First-principles data

1. PbSiC2 [P3m1, trigonal]: PET-OMat-S (machine-learned potential) (remark: without LO-TO splitting) highest zone-center phonon frequency 767 cm-1
2. GaAlPSb [R3m], +1.5% biaxial strain in the (10-10) plane: GGA-PBEsol (remark: without LO-TO splitting) highest zone-center phonon frequency 373 cm-1
3. ordered Mg0.5Zn0.5O [P3m1, trigonal]: GGA-PBE (remark: without LO-TO splitting) highest zone-center phonon frequency 516 cm-1
4. 2H-SiC [P63mc, hexagonal], -0.75% isotropic strain within the (0001) plane: PET-OMat-S (machine-learned potential) (remark: without LO-TO splitting) highest zone-center phonon frequency 814 cm-1; vs lab value: unstrained SiC (3-layer polytype, F-43m): highest zone-centre phonon 795 cm⁻¹ (Raman)
5. Ti2SnHfO8 [P2, monoclinic]: MACE-MPA-0 (machine-learned potential) (remark: without LO-TO splitting) highest zone-center phonon frequency 753 cm-1
6. MoW2Nb [P4mm, tetragonal]: GGA-PBEsol (remark: without LO-TO splitting) highest zone-center phonon frequency 262 cm-1
7. MoSe2, 2D form: GGA-PBEsol (remark: without LO-TO splitting) highest zone-center phonon frequency 355 cm-1
8. gamma-MoC [P-6m2, hexagonal]: PET-MAD-S 1.6 (machine-learned potential) (remark: without LO-TO splitting) highest zone-center phonon frequency 542 cm-1
9. Ti3MoN2 [Imm2]: PET-OMAD-S (machine-learned potential) (remark: without LO-TO splitting) highest zone-center phonon frequency 656 cm-1
10. SnIn [C2/m]: GGA-PBEsol (remark: without LO-TO splitting) highest zone-center phonon frequency 116 cm-1
11. L12 ScGa3 [Pm-3m]: LDA (remark: without LO-TO splitting) highest zone-center phonon frequency 261 cm-1
12. YInAl2N4 [Pmm2]: PET-MAD-S 1.6+D3(BJ) (machine-learned potential) (remark: without LO-TO splitting) highest zone-center phonon frequency 720 cm-1
13. GeVCSn [Pmm2]: GGA-PBE (remark: without LO-TO splitting) highest zone-center phonon frequency 593 cm-1
14. ordered Zn0.5Hg0.5S0.5Te0.5 [P4/mmm, tetragonal]: GGA-PBEsol (remark: without LO-TO splitting) highest zone-center phonon frequency 229 cm-1
15. Zr2TiMoSi8 [P2]: PET-OMat-S (machine-learned potential) (remark: without LO-TO splitting) highest zone-center phonon frequency 401 cm-1
16. LiGaSn2O6 [R3]: SevenNet-0 (machine-learned potential) (remark: without LO-TO splitting) highest zone-center phonon frequency 620 cm-1
17. VH [Fm-3m, cubic], constrained to the CoH lattice: MACE-MPA-0 (machine-learned potential) (remark: without LO-TO splitting) highest zone-center phonon frequency 1480 cm-1
18. AlGa2BiN4 [Pm, monoclinic]: PET-OMAD-S+D3(BJ) (machine-learned potential) (remark: without LO-TO splitting) highest zone-center phonon frequency 697 cm-1
19. beta-brass (ZnCu) [Pm-3m, cubic]: LDA (remark: without LO-TO splitting) highest zone-center phonon frequency 216 cm-1
20. Al2NiTi [I4/mmm, tetragonal]: MACE-MPA-0 (machine-learned potential) (remark: without LO-TO splitting) highest zone-center phonon frequency 333 cm-1
21. ordered CoGe0.25Si0.75 [R3, rhombohedral]: PET-OMAD-S (machine-learned potential) (remark: without LO-TO splitting) highest zone-center phonon frequency 421 cm-1
22. ThSb2 [P4/nmm, tetragonal], +1.5% biaxial strain in (110), no Poisson relaxation: GGA-PBEsol (remark: without LO-TO splitting) highest zone-center phonon frequency 142 cm-1
23. AlN [P63/mmc, hexagonal], NiAs-type starting geometry: GGA-PBE (remark: without LO-TO splitting) highest zone-center phonon frequency 775 cm-1; vs lab value: AlN (F-43m): highest zone-centre phonon 646 cm⁻¹ (film, infrared spectroscopic ellipsometry)
24. ordered Mg0.25Hg0.25Zn0.5Te [P-4m2, tetragonal], uniaxially strained by -1.5% along [100]: GGA-PBE (remark: without LO-TO splitting) highest zone-center phonon frequency 273 cm-1
25. TiO2 (anatase): rigid-ion Morse (force field) (remark: without LO-TO splitting) highest zone-center phonon frequency 776 cm-1; vs lab value: highest zone-centre phonon 639 cm⁻¹ (anatase, powder, Raman)
26. Mo4NbLu [F-43m, cubic]: PET-OMat-S (machine-learned potential) (remark: without LO-TO splitting) highest zone-center phonon frequency 328 cm-1
27. ordered Sb0.5P0.5As2Ga2 [Cm, monoclinic]: SevenNet-l3i5+D3(BJ) (machine-learned potential) (remark: without LO-TO splitting) highest zone-center phonon frequency 355 cm-1
28. ordered Sn0.125Si0.875 [R3, rhombohedral], at 6 GPa: LDA (remark: without LO-TO splitting) highest zone-center phonon frequency 516 cm-1
29. Sn2ZnNi [P-3m1, trigonal], -2% isotropic strain within the (0001) plane: SevenNet-l3i5 (machine-learned potential) (remark: without LO-TO splitting) highest zone-center phonon frequency 202 cm-1
30. AlCoAg [I4mm, tetragonal], +4.5% isotropic strain within the (001) plane: r²SCAN (remark: without LO-TO splitting) highest zone-center phonon frequency 300 cm-1
31. MoVSi4 [C2/m, monoclinic]: SevenNet-0 (machine-learned potential) (remark: without LO-TO splitting) highest zone-center phonon frequency 353 cm-1
32. ordered Sn0.5Ge0.5O2 [I41md, tetragonal], -1.5% isotropic strain within the (001) plane: GGA-PBEsol (remark: without LO-TO splitting) highest zone-center phonon frequency 826 cm-1